First-principles data

K2NaAlP2 (Ibam) | DD-r2SCANH | theoretical energy band gap: 2.99 eV
fluorite-type strontium chloride | HSE06 | theoretical energy band gap: 6.67 eV [measured: band gap 7.5 eV]
ZnS2O7 (zinc disulfate) (C2) | r2SCAN | theoretical energy band gap: 5.43 eV
Sc2Pt2In (P4/mbm) | r2SCAN | theoretical energy band gap: 0.00 eV
MoO3 (P63) | r2SCAN | theoretical energy band gap: 2.65 eV [measured: MoO3 (Pnma): band gap 2.9 eV]
(H3O)2LiAlF6 (P-3m1) | GW (G0W0 from r2SCAN) | theoretical energy band gap: 12.41 eV
SrRh2Sb2 (P4/nmm) | r2SCAN | theoretical energy band gap: 0.00 eV
BaSrHg2O4 (P-3m1) | G0W0 with spin-orbit coupling | theoretical energy band gap: 4.57 eV
K3RhF6 (Fm-3m) | r2SCAN | theoretical energy band gap: 2.85 eV
(C3H10N)(BF4) (P2_1/m) | r2SCAN+rVV10 | theoretical energy band gap: 8.53 eV
Li2ZnB2O5 (Pna2_1) | HSE06 | theoretical energy band gap: 6.08 eV
CsRbPd2F6 (P4/mmm) | r2SCAN+rVV10 | theoretical energy band gap: 1.85 eV
Cs2Mn2VS4 (Ibam) | r2SCAN+rVV10 | theoretical energy band gap: 0.54 eV
CeB2C2 (Pbam) | r2SCAN | theoretical energy band gap: 0.00 eV
Cs2InAlH6 (Fm-3m) | r2SCAN | theoretical energy band gap: 0.84 eV
SnSiS4 (I-4) | r2SCAN+rVV10 | theoretical energy band gap: 2.59 eV
TlHg2SbTe4 (C2) | HSE06 | theoretical energy band gap: 0.45 eV
Cs2AgBiBr6 (cesium silver bismuth bromide) (C2) | HSEsol | theoretical energy band gap: 1.56 eV [measured: Cs2AgBiBr6 (double perovskite, Fm-3m): band gap 2.19 eV (earlier high-pressure experiment)]
CaCo2MnO6 (Cmcm) | r2SCAN+U | theoretical energy band gap: 2.48 eV
Ba7O2H7Cl3 (R3m) | HSE06 | theoretical energy band gap: 1.05 eV
Li3SCl (Pmc2_1) | HSE06 | theoretical energy band gap: 4.80 eV
CsBaBr3 (Cmcm) | HSE06 | theoretical energy band gap: 5.66 eV
BaBe2N2 (P4/mbm) | HSE06 | theoretical energy band gap: 1.46 eV
Cs2HgTe (Fm-3m) | r2SCAN | theoretical energy band gap: 2.11 eV